According to PBE, ordered Ge0.5Si0.5O2 (space group #65) (ε_[010] = +3%, uniaxial) has a distance from Si to its farthest first-shell neighbor of 1.837 angstrom and a strain averaged over the two transverse directions of -0.178 %.

According to PBE, CdCuF3 (space group #10) (at the lattice parameters of CaCuF3) has an average nearest-neighbour interatomic distance of 1.993 angstrom and a mean bond length between the Cd site and its 6 nearest neighbours of 2.292 angstrom.

According to PET-OMat-S (machine-learned potential), ordered CoGe0.5Si0.5 (space group #4) has a volume per atom of 12 Å³ per atom.

According to RPBE, PdTe2 (space group #164) has a volume per atom of 26 Å³ per atom. Experimentally, PdTe2 (P-3m1) has a volume of 23.90 Å³/atom (113 K, diffraction).